Crystal & Symmetry & Case & Method & Result & expt. \\
\hline
tungsten & - & - & DFT (r2SCAN) & elastic stiffness coefficient c$_{44}$ 146.7 GPa; Hill-averaged Poisson ratio 0.292; longitudinal sound speed in the polycrystalline material 5.291 km s⁻¹; shear sound speed (polycrystalline) 2.868 km s⁻¹; Debye characteristic temperature from elastic data 380.3 K & C44 = 160 GPa (bcc), Poisson's ratio = 0.27 (polycrystal, 298 K), longitudinal speed of sound = 5.22 km/s (polycrystal, 295 K), transverse speed of sound = 2.86 km/s (298 K), Debye temperature = 400 K (calorimetric, low-temperature limit) \\
CoNi$_2$Cu$_2$ & R$\bar{3}$m & - & PET-OMat-S (machine-learned potential) & elastic stiffness coefficient c$_{44}$ 60.28 GPa; Hill-averaged Poisson ratio 0.313; longitudinal sound speed in the polycrystalline material 5.490 km s⁻¹; shear sound speed (polycrystalline) 2.866 km s⁻¹; Debye characteristic temperature from elastic data 427.3 K & - \\
NbTiN$_2$ & P4/mmm & lattice parameters set to HfTiN$_2$ values & SevenNet-0 (machine-learned potential) & elastic stiffness coefficient c$_{44}$ 55.38 GPa; Hill-averaged Poisson ratio 0.342; longitudinal sound speed in the polycrystalline material 7.693 km s⁻¹; shear sound speed (polycrystalline) 3.771 km s⁻¹; Debye characteristic temperature from elastic data 570.9 K & - \\
Ba$_3$ZnP$_2$S & P4/mmm & - & PET-MAD-S 1.6 (machine-learned potential) & elastic stiffness coefficient c$_{44}$ 6.47 GPa & - \\
Eu$_2$CoAg & P4/mmm & - & PET-OMat-S (machine-learned potential) & elastic stiffness coefficient c$_{44}$ 21.27 GPa; Hill-averaged Poisson ratio 0.299; longitudinal sound speed in the polycrystalline material 2.813 km s⁻¹; shear sound speed (polycrystalline) 1.505 km s⁻¹; Debye characteristic temperature from elastic data 173.1 K & - \\
In$_6$PAs$_4$Sb & R3 & - & MACE-MPA-0 (machine-learned potential) & elastic stiffness coefficient c$_{44}$ 19.37 GPa & - \\
ordered InGa$_{0.5}$Al$_{0.5}$O$_3$ & R3 & - & MACE-MPA-0 (machine-learned potential) & elastic stiffness coefficient c$_{44}$ 75.42 GPa; Hill-averaged Poisson ratio 0.304; longitudinal sound speed in the polycrystalline material 6.765 km s⁻¹; shear sound speed (polycrystalline) 3.591 km s⁻¹; Debye characteristic temperature from elastic data 534.6 K & - \\
TaIr$_3$ & Pm$\bar{3}$m & lattice parameters set to ZrIr$_3$ values & DFT (PBE) & elastic stiffness coefficient c$_{44}$ 217.4 GPa; Hill-averaged Poisson ratio 0.221; longitudinal sound speed in the polycrystalline material 5.058 km s⁻¹; shear sound speed (polycrystalline) 3.028 km s⁻¹; Debye characteristic temperature from elastic data 398.1 K & - \\
trigonal Te & P3121 & - & PBE+D3 & elastic stiffness coefficient c$_{44}$ 44.92 GPa; Hill-averaged Poisson ratio 0.244; longitudinal sound speed in the polycrystalline material 3.258 km s⁻¹; shear sound speed (polycrystalline) 1.896 km s⁻¹; Debye characteristic temperature from elastic data 193.3 K & C44 = 31.4 GPa (trigonal, adiabatic), Poisson's ratio = 0.33 (hexagonal), longitudinal speed of sound = 2610 m/s (hexagonal, 293 K), transverse speed of sound = 1.41 km/s (polycrystal, 98% dense, ultrasonic pulse-echo), Debye temperature = 153 K (low temperature limit) \\
PdPt$_3$ & R$\bar{3}$m & - & EAM (force field) & elastic stiffness coefficient c$_{44}$ 56.03 GPa; Hill-averaged Poisson ratio 0.392; longitudinal sound speed in the polycrystalline material 4.308 km s⁻¹; shear sound speed (polycrystalline) 1.815 km s⁻¹; Debye characteristic temperature from elastic data 248.3 K & - \\
Nb3VC2N2 & R3m & - & PET-OMAD-S (machine-learned potential) & elastic stiffness coefficient c$_{44}$ 144.7 GPa; Hill-averaged Poisson ratio 0.307; longitudinal sound speed in the polycrystalline material 7.707 km s⁻¹; shear sound speed (polycrystalline) 4.068 km s⁻¹; Debye characteristic temperature from elastic data 622.7 K & - \\
CaHfCd2Sn4 & P4/mmm & - & rev-vdW-DF2 & elastic stiffness coefficient c$_{44}$ 13.29 GPa & - \\